First-principles data

optB86b-vdW run on CoMnCSe (Pmn21) finished: net spin moment = 0.5 Bohr magnetons per atom
r2SCAN meta-GGA run on rubidium tin tribromide (RbSnBr₃) (#221), (111) in-plane biaxial strain of +1% finished: hole effective mass mh* harmonically averaged over directions = 0.060 m_0, strain energy per atom = 0.533 meV atom⁻¹, average in-plane stress (tensile positive) = 0.220 GPa
DFT (PBEsol) run on PbSiCSn (#156) finished: electronic DOS in a window of about ±0.2 eV centered on the Fermi energy = 0.280 states/eV per atom
revPBE+D3(BJ) run on PbHgSe2 (R3m) (remark: doubtful: it includes the strain energy of another functional's geometry) finished: E_form = -0.1 eV per atom
MACE-MPA-0 (machine-learned potential) run on Ti₂MgCaO₆ (#121) (remark: without LO-TO splitting) finished: top zone-centre optical mode = 835 cm^-1
DFT (PBEsol) run on Ru₅NbAl₄ (#83), +1.5% shear deformation between [110] and [001] finished: electronic DOS in a window of about ±0.2 eV centered on the Fermi energy = 0.569 states/eV per atom, strain energy per atom = 1.194 meV atom⁻¹, shear stress = 1.861 GPa
DFT (PBEsol) run on ordered TiSi₀.₅Ge₁.₅ (#21) finished: maximum distance from Ge to its first-shell neighbors = 3.299 Å
PBE+D3(BJ) run on BiSbSe₂Te (#160), biaxially strained by +2.4% in the (0001) plane, cell otherwise fixed (remark: without LO-TO splitting) finished: top zone-centre optical mode = 170 cm^-1; vs experimental value: unstrained BiSbSe2Te (R3m): highest zone-centre phonon = 186.6 cm⁻¹ (5 K, polarised Raman scattering)
DFT (PBEsol) run on Al₂Zn₃O₆ (#160) finished: E_form = -2.2 eV per atom
DFT (PBEsol) run on In7N2P3As2 (Cm), -1% biaxial strain in the (010) plane finished: strain energy per atom = 2.059 meV atom⁻¹, average in-plane stress (tensile positive) = -1.403 GPa
r²SCAN+rVV10 run on HGaO₂ (#198) (remark: doubtful: it includes the strain energy of another functional's geometry) finished: energy difference ΔE with respect to the Pmn21 phase = 96.79 meV atom⁻¹
DFT (PBE) run on Li8SiGeO8 (Amm2), -0.5% uniaxial strain along [010] (remark: doubtful) finished: hole effective mass mh* harmonically averaged over directions = 3.150 m_0